First-principles data

formula	symmetry	system	functional	remark	result	lab value
Sr-Rh-Cu compound Sr3Rh7Cu2	R-3m, No. 166	-	DFT (PBEsol)	-	lowest optical phonon at the zone centre (negative if imaginary) 76.80 cm⁻¹	-
Ga3AlAu2Cu2Ta16	I422, No. 97	at 3 GPa	DFT (PBEsol)	-	volume 16 Å³/atom	-
TeO3	R-3c	-0.8% uniaxial strain along [0001]	DFT (PBEsol)	-	volume 12 Å³/atom	unstrained TeO3 (R-3c): volume = 11.27 Å³/atom (diffraction)
HfSeBr2	R3m	-	vdW-DF2	doubtful	mean electron effective mass 2.25 m_e	-
Sc2Se3	R-3	-	DFT (r2SCAN)	-	calculated band gap 1.3 eV	Sc2Se3 (Fddd): band gap = 2.13 eV
D022 Al3V	I4/mmm, No. 139	+2% biaxial strain in the (110) plane	WC	-	density of states within about 0.2 eV of the Fermi level 0.262 states/eV per atom; mean Fermi velocity 1.980 10⁵ m/s; energy relative to the unstrained cell 11.57 meV/atom; mean in-plane stress, positive in tension 5.934 GPa	-
Hg-Pt-Pd compound HgPt5Pd2	I4/mmm, No. 139	-	SOGGA11	-	calculated band gap 0.0 eV	-
AgC4As3	Ima2, No. 46	-	PBEsol+D3(BJ)	-	density of states within about 0.4 eV of the Fermi level 0.260 states/eV per atom	-